PBE+U run on GdTlIn8Se6 (I4/m) finished: net moment = 0.4 μB/atom
r²SCAN+rVV10 run on Li2H2OSe (Pm) (remark: doubtful) finished: hole mass (harmonic mean over directions) = 0.616 m_e
DFT-PBEsol run on In2BSb3 (P-3m1) finished: density of states within about 0.2 eV of the Fermi level = 0.446 states/eV per atom
WC run on Rb2LiLuCl6 (R-3m) finished: calculated smallest direct gap = 5.071 eV
PET-OMat-S (machine-learned potential) run on Zr3N2 (R-3c), [0001], [1-100] shear strain component = +1.2% finished: energy relative to the unstrained cell = 0.636 meV/atom, shear stress = 1.133 GPa
DFT-PBEsol run on klockmannite CuSe (P63/mmc), biaxial ε_∥ = -0.8%, (0001) plane finished: lattice constant a = 3.929 Å, lattice constant c = 17.24 Å, density = 6.161 g/cm³, mean distance to the nearest neighbour = 2.334 Å, shortest distance from Cu to its first shell of neighbours = 2.268 Å, longest distance from Cu to its first shell of neighbours = 2.433 Å; vs experimental value: unstrained CuSe (klockmannite (covellite type), P63/mmc): a = 3.939, c = 17.25 Å; unstrained CuSe (klockmannite, P63/mmc): density 6.122 g/cm³ (298 K, X-ray density)
DFT (LDA) run on ScB2N3 (Cmcm), at 4 gigapascals finished: calculated smallest direct gap = 1.817 eV
DFT-PBEsol run on vacancy-ordered double perovskite Cs2PtI6 finished: mean electron mass = 0.32 m_e
r²SCAN+D3(BJ) run on Mo3ReS4Te4 (Pm), biaxial ε_∥ = +2.4%, (001) plane finished: calculated band gap = 0.0 eV
GFN1-xTB (tight binding) run on 8H-SiC, under biaxial strain of +1.6% in the (10-10) plane, other dimensions fixed finished: calculated band gap = 2.1 eV; vs experimental value: unstrained SiC (8H, P63mc): band gap 2.86 eV (indirect, exciton gap)
PET-OMAD-S+D3(BJ) (machine-learned potential) run on Sn3S4Se2 (Cm), biaxial ε_∥ = -0.75%, (001) plane finished: energy relative to the unstrained cell = 0.987 meV/atom, mean in-plane stress, positive in tension = -0.990 GPa
SevenNet-0 (machine-learned potential) run on SrTi2HfO6 (R32) finished: volume = 12 Å³/atom
DFT-PBE run on NiAg2Hg (C2/m) finished: density of states within about 0.2 eV of the Fermi level = 0.462 states/eV per atom, mean Fermi velocity = 6.488 10⁵ m/s
DFT (LDA) run on VTi3O8 (C222), cell parameters taken from NbTi3O8 finished: calculated band gap = 0.0 eV
DFT-PBEsol run on Si3Ge3N8 (Cc) finished: calculated smallest direct gap = 3.498 eV
DFT-PBE run on MgCd2S3 (I-4m2) finished: static permittivity = 9
PET-OMAD-S (machine-learned potential) run on tiemannite (HgSe), biaxial ε_∥ = +1.5%, (001) plane (remark: without LO-TO splitting) finished: top optical phonon = 125 cm-1; vs experimental value: unstrained HgSe (F-43m): highest zone-centre phonon 132 cm⁻¹ (far-infrared reflectivity)
DFT-PBEsol run on Ga2PAs (P3m1), cell parameters taken from Al2PAs finished: calculated band gap = 0.8 eV; vs experimental value: unstrained GaP0.5As0.5 (alloy, F-43m): band gap 2.05 eV
DFT-PBE run on Sc3Ni4Ge4 (Immm) finished: net moment = 0.0 μB/atom
DFT-PBEsol run on CdHgSTe (P3m1), biaxial ε_∥ = -0.8%, (0001) plane finished: lowest optical phonon at the zone centre (negative if imaginary) = 20.48 cm⁻¹
MACE-MPA-0+D3(BJ) (machine-learned potential) run on Zn2GaAl3O8 (Cm) finished: shear modulus (Hill average) = 67.76 GPa, Young's modulus (Hill average) = 181.6 GPa, Poisson's ratio (Hill average) = 0.340, longitudinal speed of sound in a polycrystal = 7.661 km/s, transverse speed of sound in a polycrystal = 3.769 km/s, elastic Debye temperature = 581.4 K
DFT (LDA) run on TaTiSi2 (Cmmm), cell parameters taken from HfTiSi2 finished: calculated band gap = 0.0 eV
DFT-PBEsol run on Fe2AsBr (P-6m2), antiferromagnetic order between adjacent (10-10) planes finished: volume = 17 Å³/atom
WC run on AlInN2 (R-3m) (remark: doubtful) finished: hole mass (harmonic mean over directions) = 0.702 m_e
DFT-PBE run on Nb3V2N5 (R-3m) finished: density of states within about 0.2 eV of the Fermi level = 0.609 states/eV per atom
DFT-PBE run on BaTeO4 (F-43m) finished: lowest optical phonon at the zone centre (negative if imaginary) = -191.0 cm⁻¹
PBEsol+D3(BJ) run on BiGaSe2Te (R3m) finished: energy of formation = -0.3 eV/atom
DFT (LDA) run on BSb (P63/mmc) finished: volume = 22 Å³/atom
DFT-PBE run on TiMoCoAl (Pmmm), under biaxial strain of +3% in the (010) plane, other dimensions fixed finished: density of states within about 0.2 eV of the Fermi level = 1.213 states/eV per atom, mean Fermi velocity = 2.756 10⁵ m/s, energy relative to the unstrained cell = 27.91 meV/atom, mean in-plane stress, positive in tension = 10.22 GPa
optB88-vdW run on Ti4NbN5 (C2/m), biaxial ε_∥ = +0.75%, (100) plane finished: density of states within about 0.2 eV of the Fermi level = 0.446 states/eV per atom
DFT-PBEsol run on Hf2Se3S, two-dimensional crystal, uniaxial Δa/a_0 = -1.6%, with a the shortest lattice vector finished: transverse strain in the plane = 0.303 %
DFT (LDA) run on SnGe2S3 (C2/m) finished: volume = 20 Å³/atom